Q: What does vdW-DF-cx give for Fe2Ge3 (P-4c2)?
A: The lattice constant a is 5.477 Å and the lattice constant c is 8.870 Å.
Experimentally, Fe2Ge3 (P-4c2) has a = 5.599, c = 8.953 Å (single crystal, 298 K, single-crystal X-ray diffraction).

Task: estimate the r²SCAN+rVV10 result for gamma-CuI.
Answer: TO phonon at Γ 138 cm⁻¹
In experiments on CuI (F-43m), the zone-centre TO phonon is 124 cm⁻¹ (zincblende).

Task: estimate the optB86b-vdW result for Ba$_2$SmInTe$_5$ (Cmc2$_1$).
Answer: volume 36 Å³ per atom
When Ba2SmInTe5 (Cmc21) is measured, the volume is 35.76 Å³/atom (153 K, diffraction).

Task: estimate the HSE06 result for beta-Ag$_2$MoO$_4$.
Answer: volume 15 Å³ per atom
In the lab, it shows a volume of 14.45 Å³/atom (298 K, diffraction).

Task: estimate the PET-MAD (a learned potential that was trained on r²SCAN), at its own relaxed structure and not DFT's result for FeB-type HfSi.
Answer: formation energy -0.9 eV per atom
When HfSi (Pnma) is measured, the formation enthalpy is -34 kcal/mol (298 K, listed as formation energy).

Task: estimate the HSE06+D3 result for BIBO (BiB$_3$O$_6$).
Answer: bulk modulus 55 GPa
Experimentally, it has a bulk modulus of 38 GPa (high-pressure powder XRD).

Q: What does rVV10 give for hcp CrH?
A: The lattice constant a is 2.688 Å and the lattice constant c is 4.369 Å.
When it is measured, a = 2.727 Å (hcp).

Task: estimate the PBE0 result for scheelite-type BaWO$_4$ (I4$_1$/a).
Answer: calculated band gap 7.2 eV

Task: estimate the HSE06 result for NbRh$_3$ (Pm$\bar{3}$m).
Answer: lattice constant a 3.845 Å
When it is measured, a = 3.865 Å (diffraction).

Task: estimate the vdW-DF-cx, Reuss's bound, as under hydrostatic pressure result for 1T-TiSe2 (P-3m1).
Answer: bulk modulus 37 GPa

Task: estimate the r²SCAN+D4 result for B2 PdAl (Pm-3m).
Answer: lattice constant a 3.042 Å
In the lab, it shows a = 3.049 Å (CsCl type, phase stable above 1128 K).

Q: What does SCAN give for PrRu4P12 (Im-3)?
A: The bulk modulus is 178 GPa.
In experiments on it, the bulk modulus is 207 GPa (filled skutterudite).